First-principles data

* GaAlAs<sub>2</sub> in Cm, No. 8: PBEsol volume 23.0 Å³/atom
* SnSi4Ge5 in R3m: MACE-MPA-0 (machine-learned potential) (remark: without LO-TO splitting) highest zone-center phonon frequency 317 cm-1
* hexagonal-diamond Ge in P63/mmc: PET-MAD-S 1.6 (machine-learned potential) elastic constant C44 30.93 GPa
* AuCu3-type ScIn3 in Pm-3m: r2SCAN volume 22.8 Å³/atom; vs observed: volume 22.18 Å³/atom (diffraction)
* Co5N8 in F-43m: optB88-vdW net magnetic moment 0.08 μB/atom
* Ga<sub>2</sub>AlNAs<sub>2</sub> in P3m1, No. 156: PBEsol formation energy -0.27 eV/atom
* Cd2STe in P3m1: Stillinger-Weber (force field) shear modulus (Hill average) 26.17 GPa, Young's modulus (Hill average) 66.59 GPa, elastic constant C11 81.08 GPa, elastic constant C12 31.33 GPa, elastic constant C13 29.95 GPa, elastic constant C33 94.60 GPa
* MgAl<sub>2</sub>SiO<sub>6</sub> in P-3m1, No. 164, +1.5% biaxial strain in the (0001) plane: r2SCAN theoretical band gap 1.63 eV
* Mn5Si3-type Ta<sub>5</sub>Si<sub>3</sub>, -2% biaxial strain in the (0001) plane: PBE volume 15.7 Å³/atom; vs observed: unstrained Ta5Si3 (I4/mcm): volume 15.76 Å³/atom (diffraction)
* WMo<sub>3</sub>S<sub>7</sub>Se in P3m1, No. 156, +2% biaxial strain in the (0001) plane, other dimensions held: PBEsol (remark: doubtful: the gap is so narrow that the bands may be inverted) mean electron effective mass 0.62 m_e
* MgZnPI in P3m1, No. 156: LDA shear modulus (Hill average) 8.14 GPa, Young's modulus (Hill average) 22.75 GPa, elastic constant C11 72.83 GPa, elastic constant C12 50.10 GPa, elastic constant C13 15.78 GPa
* MgZnSiGeO<sub>6</sub> in R3, No. 146, +3% biaxial strain in the (0001) plane, other dimensions held: PBEsol mean electron effective mass 0.28 m_e
* Co<sub>3</sub>Ni<sub>3</sub>Sn<sub>4</sub>TeS<sub>3</sub> in Cm, No. 8, -2.4% uniaxial strain along [010]: PBEsol lattice constant a 9.558 Å, lattice constant b 5.235 Å, lattice constant c 9.379 Å, density 7.880 g/cm³, mean distance to the nearest neighbour 2.310 Å, shortest distance from Sn to its first shell of neighbours 2.618 Å
* TiAl<sub>12</sub> in Im-3, No. 204: revTPSS density of states within about 0.4 eV of the Fermi level 0.537 states/eV per atom
* ScInN<sub>2</sub> in C2/m, No. 12, +3% biaxial strain in the (001) plane, other dimensions held: PBE theoretical smallest direct gap 0.958 eV
* TaW<sub>2</sub> in Fmmm, No. 69, +2% uniaxial strain along [100]: PBEsol volume 16.4 Å³/atom
* TaCrN2 in P-6: PBE density of states within about 0.4 eV of the Fermi level 0.498 states/eV per atom, spin polarisation near the Fermi level 62.91 %, largest spin moment on one atom 1.506 μB
* HfSnO4 in Pmmn, at 8 GPa: HSE06@PBE theoretical band gap 3.77 eV
* HfSi2O6 in C2: PBEsol mean electronic relative permittivity 2.660, long-wavelength refractive index (mean over directions) 1.631
* Al6N3PAs2 in Cm, -4.5% uniaxial strain along [001]: PBEsol longest distance from N to its first shell of neighbours 2.043 Å, mean transverse strain 1.466 %
* InSn in P63/mmc: rev-vdW-DF2 (remark: doubtful) mean Fermi velocity 9.613 10⁵ m/s, energy relative to the Cmme structure 70.48 meV/atom
* Nb<sub>5</sub>V<sub>2</sub>C<sub>3</sub>N<sub>4</sub> in Imm2, No. 44, +2.4% biaxial strain in the (001) plane: PBEsol density of states within about 0.4 eV of the Fermi level 0.573 states/eV per atom, energy relative to the unstrained cell 20.76 meV/atom, mean in-plane stress, positive in tension 13.56 GPa
* Y<sub>3</sub>Sc<sub>2</sub>InAs<sub>6</sub> in P3m1, No. 156: WC (remark: doubtful: it includes the strain energy of another functional's geometry) formation energy -1.26 eV/atom
* NaCl-type SnSe, +2.4% biaxial strain in the (110) plane: PBE density 5.728 g/cm³, mean distance to the nearest neighbour 3.041 Å, shortest distance from Sn to its first shell of neighbours 3.041 Å, longest distance from Sn to its first shell of neighbours 3.101 Å, strain normal to the (110) plane -1.649 %; vs observed: unstrained SnSe (orthorhombic, Pnma): density 6.179 g/cm³ (300 K)